{"compound": "Mn3Sn2", "space_group": "Pnma", "system": "-2.25% biaxial strain in the (001) plane, other dimensions held", "experiment": "unstrained Mn3Sn2 (Pnma): ordered moment = 2.3 μB (powder, for Mn, neutron diffraction at low temperature)", "method": "HSE12", "DOS within ~0.4 eV of E_F [states/eV per atom]": 0.289, "spin polarization near the Fermi level [%]": -4.15, "largest local magnetic moment (spin contribution) [Bohr magnetons]": 4.396}
{"compound": "CoTe5", "space_group": "Cmmm", "method": "DFT (PBEsol)", "DOS within ~0.2 eV of E_F [states/eV per atom]": 0.600}
{"compound": "Nb2RuCo3", "space_group": "R-3m", "system": "+3% biaxial strain in the (0001) plane", "method": "rVV10", "DOS within ~0.2 eV of E_F [states/eV per atom]": 1.629}
{"compound": "Hf11Mo", "space_group": "Immm", "method": "DFT (r2SCAN)", "DOS within ~0.4 eV of E_F [states/eV per atom]": 1.067}
{"compound": "davemaoite (CaSiO3)", "space_group": "Pm-3m", "system": "(001) plane strained biaxially by -2.25%", "experiment": "unstrained CaSiO3 (P-1): volume = 13.26 Å³/atom (diffraction)", "method": "hybrid DFT (HSE06)", "average volume per atom [Å^3/atom]": 8.9}
{"compound": "Nb5Te2", "space_group": "I4/mmm", "method": "rev-vdW-DF2", "enthalpy of formation [eV atom⁻¹]": -0.23}
{"compound": "HfPt6Ge6", "space_group": "P6/mmm", "system": "same cell size and shape as HfCo6Ge6", "method": "DFT-LDA", "remark": "doubtful", "DOS within ~0.4 eV of E_F [states/eV per atom]": 0.406}
{"compound": "CdZnTe2", "space_group": "P-4m2", "system": "+1% axial strain in the [110] direction", "method": "DFT (r2SCAN)", "orientationally averaged effective hole mass (harmonic average) [m_e]": 0.232, "median of the energy distribution of optical transitions [eV]": 4.642, "strain energy per atom [meV/atom]": 0.282, "uniaxial stress σ (positive in tension) [GPa]": 0.308}
{"compound": "PS3F", "space_group": "Pc", "method": "HSE06+D3", "calculated band gap [eV]": 3.39}
{"compound": "Ba4Hf3S10", "space_group": "I4/mmm", "method": "DFT (r2SCAN)", "average volume per atom [Å^3/atom]": 25.9}
{"compound": "Zr2WSi2", "space_group": "P4/mbm", "method": "DFT (PBEsol)", "reflectance at 589 nm [%]": 50.46, "n(589 nm)": 3.538, "Im(ñ) at 589 nm": 2.824, "n(193 nm)": 2.402, "Im(ñ) at 193 nm": 2.327}
{"compound": "BaMg4GeSi2", "space_group": "P4/mmm", "method": "SevenNet-0 (machine-learned potential)", "enthalpy of formation [eV atom⁻¹]": -0.32}